DFT results

PbMgS2 in R3m (at 2 gigapascals) was studied in TPSS, where its calculated band gap equals 1.1 eV.
Within DFT (PBEsol), MgSnSe2 in P4/mmm is found to have a bulk modulus of 59 GPa.
Within MACE-MPA-0+D3(BJ) (machine-learned potential), ordered In0.75Ga0.25As in Pm is found to have a volume of 27 Å³ per atom.
Within revPBE, SiO2 in I41/amd is found to have a calculated min. direct gap of 6.401 eV. In the lab, SiO2 (P42/mnm) shows an optical gap of 8.75 eV (single crystal, 290 K, optical absorption threshold).
InAlO3 in R-3c was studied in r2SCAN meta-GGA, where its calculated min. direct gap equals 2.780 eV.
Within PBEsol+SOC, LaH2 in P42/mnm is found to have a density of states within about 0.2 eV of the Fermi energy of 0.505 states/eV per atom.
A two-dimensional (2D) nanosheet of GeCrTe3 (in-plane ε_xx = ε_yy = +1%) was studied in r2SCAN meta-GGA, where its ionization potential equals 5.3 eV.
2H-GaSb was studied in PBE+D3(BJ), where its volume equals 29 Å³ per atom.
Sc5Al3N8 in R-3m (at 12 GPa) was studied in r2SCAN meta-GGA, where its effective mass of electrons equals 0.34 m_0.
Within HSE06 hybrid DFT, a two-dimensional (2D) nanosheet of TiSSe (remark: doubtful: this k-mesh is coarse for a metal) is found to have an electron work function of 5.3 eV.
rutile-type ZrO2 (+2.4% (001) biaxial strain) was studied in HSE06 hybrid DFT, where its calculated band gap equals 5.1 eV. Experiment gives ZrO2 (phase not stated) a band gap of 5.8 eV (gate oxide).
Within DFT (PBE), Co2PtMn in Pmmm (remark: not the ground state) is found to have a calculated band gap of 0.0 eV.
GaBP2 in P-4m2 (at 20 gigapascals) was studied in HSE06 hybrid DFT (remark: doubtful: the step to a band edge, which was taken from another method's bands, may not hold here), where its calculated band gap equals 0.5 eV.
Within DFT (PBEsol), alpha′-CoFe (uniaxial strain ε = -3% along [110]) is found to have a net magnetic moment μ of 2.2 μ_B/atom. Measurements on unstrained CoFe (CuZn type, Pm-3m) find a saturation moment per atom of 2.35 μB (0 K, ordered state).
Within GW (G0W0 from PBE), HfZr2TiO8 in C222 (-1% (001) biaxial strain) is found to have a calculated min. direct gap of 4.766 eV.
InLiO in P4/mmm was studied in DFT (PBEsol), where its formation energy per atom equals -1.2 eV/atom.
zinc-blende BSb was studied in WC, where its calculated min. direct gap equals 2.544 eV.
Within DFT (PBEsol), MnTiO3 in R3c is found to have a volume of 10 Å³ per atom. As measured, MnTiO3 (R-3) has a volume of 10.89 Å³/atom (diffraction).
Within MACE-MPA-0 (machine-learned potential), In2SeS in Pmn21 (-1.6% biaxial strain in the (001) plane) is found to have an E_strained − E_unstrained of 1.794 meV/atom and an average in-plane stress (tensile positive) of -0.693 GPa.
VCo3N in Pm-3m (+1% (001) biaxial strain) was studied in DFT (PBE), where its density of states within about 0.2 eV of the Fermi energy equals 1.084 states/eV per atom, its spin polarization near the Fermi level equals 37.63 %, its largest single-site spin moment (m_max) equals 1.218 Bohr magnetons, its E_strained − E_unstrained equals 2.717 meV/atom and its average in-plane stress (tensile positive) equals 4.245 GPa.
ordered inverse spinel Mg2TiO4 (-3% (001) biaxial strain) was studied in r2SCAN meta-GGA, where its hole effective mass m_h* harmonically averaged over directions equals 1.855 m_0.
Within DFT (PBE), SnCuPF in P4/mmm is found to have a formation energy per atom of -0.7 eV/atom.
Zn4ZrP2As2 in P4/mmm was studied in DFT (PBEsol), where its density of states within about 0.2 eV of the Fermi energy equals 0.184 states/eV per atom, its Hill shear modulus equals 36.93 GPa, its E_VRH equals 96.77 GPa, its elastic modulus C11 equals 144.0 GPa, its elastic modulus C12 equals 48.95 GPa and its elastic modulus C13 equals 52.01 GPa.
Within GW (G0W0 from PBE), rock-salt LiCl in Fm-3m (at 4.5 gigapascals) is found to have a calculated band gap of 9.6 eV. In experiments on LiCl (NaCl structure, Fm-3m) at ambient pressure, the band gap is 9.3 eV.
Within DFT (PBE), P-Ti3AlC is found to have an a-axis lattice constant of 4.179 Å, a crystal density of 4.154 g/cm³ and a mean nearest-neighbour distance of 2.263 Å. Experimentally, it has a = 4.16 Å (perovskite).
Na5LiS6 in Amm2 (-1.5% (001) biaxial strain) was studied in DFT-LDA, where its hole effective mass m_h* harmonically averaged over directions equals 0.929 m_0.
willemite-II Si3N4 in I-43d was studied in DFT (PBE), where its calculated min. direct gap equals 4.295 eV. Measurements on Si3N4 (γ, spinel, Fd-3m) find a band gap of 5.05 eV.
Within rev-vdW-DF2, Nb4WSi5 in R-3m (remark: doubtful: it includes the strain energy of another functional's geometry) is found to have a formation energy per atom of 0.0 eV/atom.
LaTaO4 in P-4m2 was studied in DFT (PBE), where its volume equals 13 Å³ per atom. Experiment gives LaTaO4 (Cmc21) a volume of 13.63 Å³/atom (diffraction).
Within SevenNet-0 (machine-learned potential), Co2NiCu in P-6m2 is found to have an elastic modulus C44 of 51.90 GPa, a Poisson's ratio (Hill) of 0.368, a longitudinal wave velocity of the polycrystalline aggregate of 5.924 km s⁻¹, a polycrystalline transverse sound velocity of 2.708 km s⁻¹ and an elastic Debye temperature θ_D of 406.0 K.
Within r2SCAN meta-GGA, TaTiO4 in Pmmm is found to have a formation energy per atom of -3.1 eV/atom.
CaMnSO2 in P4/mmm (at 2 gigapascals) was studied in DFT-LDA, where its volume equals 13 Å³ per atom.